BaHgSnS4 (Pnn2): calculated and measured properties

### Volume
| source | value | notes |
|---|---|---|
| r2SCAN+rVV10 | 27.84 Å³/atom | calculated |
| expt. | 27.66 Å³/atom | diffraction |